First-principles data

| Compound | Space group | System | Functional | Remark | Result | experiment |
|---|---|---|---|---|---|---|
| NiPt2Zr3Ge3 | #156 | at the lattice parameters of Ti3Pt2NiGe3 | DFT (r2SCAN) | - | mean electron mass 1.13 electron masses | - |
| Pd2CuSn4 | R-3m | +3% biaxial strain in the (11-20) plane | DFT (PBEsol) | - | density of states within about 0.2 eV of the Fermi level 0.388 states/eV per atom; energy relative to the unstrained cell 11.78 meV/atom; mean in-plane stress, positive in tension 2.830 GPa | - |
| Ti8Sr5Ba3O24 | #123 | +1.5% (110) biaxial strain | DFT (r2SCAN) | - | volume 12.6 Å³ per atom | - |
| Pb3Ge5Se2Te6 | #8 | +1% [100] uniaxial strain, lateral dimensions fixed | rMS-RPBEl | - | calculated band gap 0.43 eV | - |
| FeWS2Se2 | C2/m | - | rVV10 | without LO-TO splitting | top optical phonon 344 cm⁻¹ | - |
| Hf2Ca2S3O3 | #42 | - | PET-OMat-S (machine-learned potential) | - | lowest optical phonon at the zone centre (negative if imaginary) -91.25 cm⁻¹ | - |
| BiIn2Cu3 | #38 | at 10 GPa | DFT (r2SCAN) | - | volume 17.4 Å³ per atom | - |
| thortveitite-type In2Si2O7 | - | -3% (010) biaxial strain | DFT (PBEsol) | doubtful | hole mass (harmonic mean over directions) 2.027 m_e | - |
| K3AsS4 | #217 | - | r²SCAN+D3(BJ)-ATM | - | static permittivity 7.5 | - |
| Ni2Ir3La | #191 | - | DFT (LDA) | doubtful: it includes the strain energy of another functional's geometry | energy of formation -0.37 eV per atom | - |
| ScGaCl6 | C2 | - | HSE06+D3 | - | volume 25.6 Å³ per atom | - |
| Pt2PdSi4 | #166 | ε_biax = -2.4% in the (0001) plane, all other strains zero | DFT (r2SCAN) | - | calculated band gap 0.00 eV | - |
| NiCoZr4Ge2Si2 | #8 | - | hybrid DFT (HSE06) | - | density of states within about 0.2 eV of the Fermi level 0.396 states/eV per atom | - |
| Pb3CdZr5 | #193 | +1% (0001) biaxial strain | MACE-MPA-0 (machine-learned potential) | - | volume 23.4 Å³ per atom | - |
| Ag3NbS3Se | R3m | - | HSE06+BSE | - | binding energy of the lowest direct exciton 0.775 eV | - |
| TaWSSe3 | #12 | - | r²SCAN+D3(BJ) | - | volume 20.7 Å³ per atom | - |
| alpha-KrF2 | I4/mmm | - | HSE06+D3 | - | lattice constant a 4.269 Å; lattice constant c 6.582 Å; density 3.373 g/cm³; mean distance to the nearest neighbour 1.878 Å; shortest distance from Kr to its first shell of neighbours 1.878 Å; longest distance from Kr to its first shell of neighbours 1.878 Å | a = 4.179, c = 6.489 Å (single crystal, 148 K, single-crystal X-ray diffraction); KrF2 (tetragonal): density = 3.24 g/cm³ (298 K) |
| Cu2CoCrO4 | P-3m1 | spins parallel | DFT (PBEsol) | - | largest spin moment on one atom 2.773 μB | - |
| Al4Cu2WNb | #5 | - | DFT (r2SCAN) | - | volume 14.6 Å³ per atom | - |
| Bi2SnBa | #63 | +3% (100) biaxial strain | DFT (r2SCAN) | - | lattice constant a 4.687 Å; lattice constant b 12.93 Å; lattice constant c 9.472 Å; density 7.801 g/cm³; mean distance to the nearest neighbour 3.325 Å; shortest distance from Ba to its first shell of neighbours 3.628 Å | - |
| Co3Pd2Fe3 | P3m1 | - | HSE03 | - | net moment 1.95 μB per atom | - |
| In4TeSeS2 | P1 | - | HSE06+D3 | - | volume 30.4 Å³ per atom | - |
| SnNi6Ca2C | #166 | +1.2% (0001) biaxial strain | DFT (r2SCAN) | - | strain normal to the (0001) plane -1.182 % | - |
| VFeRhPt | Pmmm | - | LAK | doubtful | density of states within about 0.2 eV of the Fermi level 0.519 states/eV per atom; mean Fermi velocity 3.853 10⁵ m/s; spin polarisation near the Fermi level -67.83 %; largest spin moment on one atom 3.335 μB | - |
| Cu4P3Te4 | P-1 | - | DFT (PBEsol) | doubtful: the gap is so narrow that the bands may be inverted | mean electron mass 0.38 electron masses | - |
| Co5Ca | #191 | - | SevenNet-l3i5 (machine-learned potential) | - | volume 14.0 Å³ per atom | - |
| PtTaSe4 | #10 | - | r²SCAN+D3(BJ) | - | shortest distance from Ta to its first shell of neighbours 2.559 Å; longest distance from Ta to its first shell of neighbours 2.603 Å | - |
| gamma-TeO2 | - | -1% [001] uniaxial strain | SG4 | - | hole mass (harmonic mean over directions) 2.960 m_e; median energy of the optical transitions 5.953 eV; energy relative to the unstrained cell 0.292 meV/atom; uniaxial stress, positive in tension -0.407 GPa | - |
| SnTiSSe3 | #8 | +1% (100) biaxial strain | r²SCAN+D3(BJ) | - | lattice constant a 13.59 Å; lattice constant b 3.663 Å; lattice constant c 6.550 Å; density 5.032 g/cm³; mean distance to the nearest neighbour 2.558 Å; shortest distance from Ti to its first shell of neighbours 2.416 Å | - |
| AlPtCoTi | #216 | - | EAM (force field) | - | lowest optical phonon at the zone centre (negative if imaginary) 128.3 cm⁻¹ | - |
| ReSnS2Se2 | #12 | - | hybrid DFT (HSE06) | - | net moment 0.46 μB per atom | - |
| Nb2WCo4Cu | Pmmm | - | PET-OMat-S (machine-learned potential) | - | volume 13.1 Å³ per atom | - |